Computed values

Task: estimate the GGA-PBEsol result for ScTaO4 [P-1, triclinic] (+1.5% [100] uniaxial strain, lateral dimensions fixed).
Answer: static dielectric constant 20.8

Task: estimate the MS2 result for Ta4CoNi3Si4 [Pm, monoclinic].
Answer: volume 13.1 Å³/atom

Q: What does GGA-PBE give for W3Ge2Si4 [Cm, monoclinic]?
A: The volume is 14.3 Å³/atom.

Q: What does LDA give for L12 Pt3Fe [Pm-3m] (remark: not the ground state)?
A: The net magnetic moment is 1.05 μB/atom.
Experimentally, Fe0.25Pt0.75 (alloy, Fm-3m) has a saturation moment per atom of 0.94 μB (4.2 K, magnetization).

Q: What does PBE+D3(BJ) give for WSSe [Cm] (-1.5% uniaxial strain along [010])?
A: The hole mass (harmonic mean over directions) is 0.779 m_e, the energy relative to the unstrained cell is 2.918 meV/atom and the uniaxial stress, positive in tension is -3.388 GPa.

Q: What does GGA-PBEsol give for CrWN2 [P-6m2, hexagonal] (biaxially strained by -1% in the (0001) plane) (remark: doubtful)?
A: The mean in-plane stress, positive in tension is -7.718 GPa.

Q: What does r²SCAN give for In2NbSbO8 [Cm]?
A: The mean electron effective mass is 0.38 m_e.

Q: What does GGA-PBEsol give for AgAsSe2 [P3m1, trigonal]?
A: The formation energy is 0.00 eV/atom.
Measurements on AgAsSe2 (phase not stated) find a formation enthalpy of -54.4 kJ/mol, or -0.141 eV/atom (298 K, EMF).